First-principles data

LDA predicts that PbSeS (Ima2, No. 46) has a highest zone-centre vibration of the computed cell of 376.1 cm⁻¹. EAM (force field) predicts that AlCu2Ni2 (I4/mmm, No. 139) (+1% (001) biaxial strain) (remark: without LO-TO splitting) has a highest zone-center phonon frequency of 278 cm⁻¹. GW (G₀W₀@HSE06) gives Sn2Cd2AsP3 (C2, No. 5) a theoretical smallest direct gap of 1.030 eV. In the lab, MgZn2O3 (alloy, P63mc) shows a band gap of 3.99 eV (film, optical transmission). WC predicts that MgZn2O3 (P3m1) (at 10 GPa) has a theoretical band gap of 1.32 eV. HSE06 predicts that Al3InSb2As2 (Cm, No. 8) (+1.6% biaxial strain parallel to (010), zero out-of-plane strain) has a theoretical band gap of 0.45 eV. PET-OMAD-S+D3(BJ) (machine-learned potential) predicts that AlGaIn2As4 (R3m, No. 160) has a volume of 24.7 Å³ per atom. r2SCAN gives AgYSr2Se4 (P2/m, No. 10) a lowest optical phonon at the zone centre (negative if imaginary) of 23.03 cm⁻¹, a mean electronic relative permittivity of 6.047 and a long-wavelength refractive index (mean over directions) of 2.459. SevenNet-l3i5 (machine-learned potential) predicts that GdGeO (C2/m, No. 12) has a volume of 18.3 Å³ per atom. r2SCAN gives Sn2CdPbSb4 (I-4, No. 82) a theoretical band gap of 0.00 eV. PBEsol predicts that Zn2CdSrSi2 (P-3m1, No. 164) has a resistivity times mean free path, ρλ (in the basal plane) of 28.29 10⁻¹⁶ Ω m², a resistivity times mean free path, ρλ (along c) of 41.13 10⁻¹⁶ Ω m², a Poisson's ratio (Hill average) of 0.387, a longitudinal speed of sound in a polycrystal of 3.879 km/s, a transverse speed of sound in a polycrystal of 1.667 km/s and an elastic Debye temperature of 207.4 K. PBEsol predicts that Pb2MgSSe2 (P-3m1, No. 164) has a bulk modulus of 59 GPa. PET-MAD-S 1.6 (machine-learned potential) gives NbSiC (P4/nmm, No. 129) an elastic constant C44 of 19.88 GPa and a Poisson's ratio (Hill average) of 0.358. As measured, unstrained BP (adamantine, F-43m) has a band gap of 2.0 eV (300 K). GFN1-xTB (tight binding) gives wurtzite BP (uniaxial strain ε = -1.6% along [11-20]) a theoretical band gap of 2.42 eV. PBEsol predicts that AlSb (P6_3/mmc, No. 194) (remark: doubtful) has a density of states within about 0.2 eV of the Fermi level of 0.358 states/eV per atom. r2SCAN predicts that RhMo (P2/m, No. 10) has a density of 11.41 g/cm³, a mean distance to the nearest neighbour of 2.700 Å, a lattice constant a of 4.801 Å, a lattice constant b of 2.731 Å, a lattice constant c of 6.802 Å and a β of the conventional cell of 103.1 °. DD-r2SCANH predicts that CuInC4N4 (P-43m) has a theoretical band gap of 6.67 eV.